{"compound": "tetragonal La3Sc3Zn2C2", "space_group": "No. 115", "method": "PET-MAD-S 1.6 (machine-learned potential)", "volume [Å³ per atom]": 22.4}
{"compound": "monoclinic Ti2Sn2S5Te3", "space_group": "No. 6", "method": "PBE+D3(BJ)", "volume [Å³ per atom]": 23.7}
{"compound": "monoclinic MoV3Se8", "space_group": "No. 12", "method": "HSEsol", "magnetic moment [μB per atom]": 0.38}
{"compound": "tetragonal EuRu2GaAs", "space_group": "No. 107", "system": "(001) plane strained biaxially by +1.5%", "method": "MACE-MPA-0 (machine-learned potential)", "volume [Å³ per atom]": 19.3}
{"compound": "trigonal TaRuN2", "space_group": "No. 156", "method": "TPSS", "density of states within about 0.2 eV of the Fermi level [states/eV per atom]": 0.383, "mean Fermi velocity [10⁵ m/s]": 5.376}
{"compound": "monoclinic ordered Ca0.5Ba0.5O2", "space_group": "No. 14", "method": "GGA-PBEsol", "density [g/cm³]": 4.527, "mean distance to the nearest neighbour [Å]": 1.797, "lattice constant a [Å]": 5.617, "lattice constant b [Å]": 5.197, "lattice constant c [Å]": 6.071, "β of the conventional cell [°]": 92.20}
{"compound": "tetragonal Pb2HfTiO6", "space_group": "No. 99", "system": "+0.5% uniaxial strain parallel to [001]", "method": "GGA-PBEsol", "volume [Å³ per atom]": 13.3}
{"compound": "monoclinic ordered Sn0.5Ge0.5Se2", "space_group": "No. 10", "system": "biaxially strained by +3% in the (100) plane, cell otherwise fixed", "method": "LDA", "remark": "doubtful", "density of states within about 0.2 eV of the Fermi level [states/eV per atom]": 0.200, "energy relative to the unstrained cell [meV/atom]": 18.75}
{"compound": "rhombohedral ReSSe", "space_group": "No. 160", "method": "rev-vdW-DF2", "bulk modulus [GPa]": 50}
{"compound": "orthorhombic Li2BiNbO6", "space_group": "No. 38", "method": "GGA-PBE", "remark": "without LO-TO splitting", "highest zone-center phonon [cm⁻¹]": 843}
{"compound": "orthorhombic PbAl2S4", "space_group": "No. 66", "experiment": "PbAl2S4 (tetragonal): density 4.08 g/cm³ (X-ray density)", "method": "GGA-PBEsol", "lattice constant a [Å]": 5.919, "lattice constant b [Å]": 10.29, "lattice constant c [Å]": 10.35, "density [g/cm³]": 4.105, "mean distance to the nearest neighbour [Å]": 2.369, "shortest distance from Al to its first shell of neighbours [Å]": 2.248}
{"compound": "matlockite-type BaFCl", "space_group": "P4/nmm", "system": "at 1.5 GPa", "experiment": "BaFCl (P4/nmm) at ambient pressure: volume 23.25 Å³/atom (diffraction)", "method": "r²SCAN+D4", "volume [Å³ per atom]": 22.5}